Calculations on MgLuNi4 (F-43m) with mBEEF yield an energy of formation of -0.42 eV per atom.
Calculations on Y3In4Al2 (C2/m) with r2SCAN+SOC yield an energy of formation of -0.55 eV per atom.
Calculations on TiC (P-6m2) with PET-MAD-S 1.6 (machine-learned potential) yield an energy of formation of -0.34 eV per atom. When TiC (Fm-3m) is measured, the formation enthalpy is -184 kJ/mol.
With SevenNet-l3i5 (machine-learned potential), we obtain for Ti3GeSi5 (I4mm) an energy of formation of -0.37 eV per atom.
Calculations on InAlO3 (R3c) with DFT-PBEsol yield an energy of formation of -2.32 eV per atom.
With DFT-r2SCAN, we obtain for Pd6SiSb (P4/mmm) an energy of formation of -0.37 eV per atom.
Calculations on Cd2Pb3S3Se2 (Imm2) with PET-OMat-S (machine-learned potential) yield an energy of formation of -0.51 eV per atom.
Calculations on Ba2PbTe3 (P-3m1) with rVV10 (remark: doubtful: it includes the strain energy of another functional's geometry) yield an energy of formation of -1.33 eV per atom.